Calculated properties

Task: estimate the PET-OMAD-S (machine-learned potential) result for tetragonal Ga2In2PSb3 in P4mm (remark: doubtful: the cells may differ in a second way, such as a distortion that only some of them made, so their differences needn't come from the stated change).
Answer: volume 24.8 Å^3/atom

Task: estimate the HSEsol result for rhombohedral CdMgLi2N2 in R3m (constrained to the Li2MgZnN2 lattice).
Answer: calculated direct band gap 2.033 eV and harmonic mean of the directional hole effective masses 0.634 m_e

Q: What does r2SCAN give for tetragonal Cu2RhTi in I4/mmm (uniaxial strain ∥ [100]: +3%)?
A: The density of states within about 0.2 eV of the Fermi energy is 0.420 states/eV per atom, the mean magnitude of the group velocity on the Fermi surface is 3.829 10⁵ m/s, the energy difference ΔE with respect to the unstrained lattice is 4.165 meV/atom and the uniaxial stress (tension positive) is 3.591 GPa.

Q: What does r2SCAN give for orthorhombic NiRh2Sr2 in Immm?
A: The volume is 21.6 Å^3/atom.

Task: estimate the PBEsol0 result for tetragonal SrTiO3 in I4/mcm (-1% biaxial strain in the (001) plane).
Answer: calculated direct band gap 4.152 eV
As measured, unstrained SrTiO3 (I4/mcm) has a band gap of 3.2 eV (single crystal, 4.2 K, spectroscopic ellipsometry).

Task: estimate the PET-OMat-S+D3(BJ) (machine-learned potential) result for hexagonal Li6AsP in P-6m2.
Answer: volume 14.1 Å^3/atom

Q: What does HSE06 give for CuPN2 in I-42d (+0.8% biaxial strain in the (100) plane)?
A: The calculated band gap is 3.36 eV.

Task: estimate the PBEsol result for tetragonal Ni4Mn2SiGe in P4/mmm (remark: without LO-TO splitting).
Answer: top zone-centre optical mode 330 1/cm

Task: estimate the PBE0 result for rhombohedral Zn3Cd2S3Se2 in R3m (uniaxial strain ∥ [0001]: +0.8%).
Answer: calculated band gap 2.93 eV

Task: estimate the HSE06+D3 result for rhombohedral selenium in R-3.
Answer: average electron effective mass 0.59 m_e

Task: estimate the r2SCAN result for monoclinic Sn4GeSiC2 in Pm (at 4 GPa).
Answer: longest Sn–X distance (X = first-shell neighbor) 2.809 angstrom and volumetric strain -6.049 %

Q: What does r2SCAN give for WVS2Te2 in P-6m2 (spins ferromagnetic)?
A: The density of states within about 0.4 eV of the Fermi energy is 0.479 states/eV per atom, the spin polarization around the Fermi energy is 12.57 % and the highest spin moment of any atom is 1.197 Bohr magnetons.

Q: What does r²SCAN+D3(BJ) give for monoclinic C10H6O6 in C2/c (at 1.5 GPa) (remark: without LO-TO splitting)?
A: The top zone-centre optical mode is 3319 1/cm.

Task: estimate the HSE06+D3(BJ) result for monoclinic GaInSe2Te in Cm (remark: doubtful: it includes the strain energy of another functional's geometry).
Answer: enthalpy of formation -0.48 eV atom⁻¹

Q: What does PBEsol give for orthorhombic Ir2Au3PtFe2 in Pmmm?
A: The density of states within about 0.2 eV of the Fermi energy is 1.014 states/eV per atom, the spin polarization around the Fermi energy is -49.13 % and the highest spin moment of any atom is 3.150 Bohr magnetons.

Q: What does PET-MAD-S 1.6 (machine-learned potential) give for orthorhombic ZnAg2BaSb in Imm2?
A: The bulk modulus B_0 is 50 GPa.

Q: What does MACE-MPA-0 (machine-learned potential) give for rhombohedral SnIr in R-3m?
A: The volume is 18.1 Å^3/atom.
As measured, SnIr (P63/mmc) has a volume of 19.05 Å³/atom (diffraction).

Task: estimate the PBEsol result for orthorhombic CoNbW6Ta2 in Amm2.
Answer: volume 15.7 Å^3/atom

Task: estimate the rVV10+SOC result for tetragonal MnLaSiN in P4/nmm.
Answer: magnetization M 0.30 μB per atom

Task: estimate the LAK result for monoclinic KH2PO3S in Cm (+2% biaxial strain parallel to (001)).
Answer: volume 14.5 Å^3/atom
As measured, unstrained KH2PO3S (Cm) has a volume of 14.40 Å³/atom (293 K, diffraction).

Task: estimate the HSE06 result for orthorhombic NbGaPb4O8 in Cmmm (at 2 GPa).
Answer: calculated band gap 2.65 eV

Task: estimate the r2SCAN result for rhombohedral TaCrNi2O6 in R3.
Answer: highest spin moment of any atom 2.517 Bohr magnetons

Q: What does rev-vdW-DF2 give for I2Br in C2 (+1% uniaxial strain along [100], other dimensions held)?
A: The calculated direct band gap is 1.430 eV.

Task: estimate the r2SCAN result for tetragonal MoVNb2 in P4/mmm.
Answer: density of states within about 0.2 eV of the Fermi energy 1.181 states/eV per atom, mean magnitude of the group velocity on the Fermi surface 4.663 10⁵ m/s, Voigt–Reuss–Hill shear modulus 29.90 GPa, aggregate Young's modulus Y (VRH) 85.44 GPa, C11 310.1 GPa and C12 141.9 GPa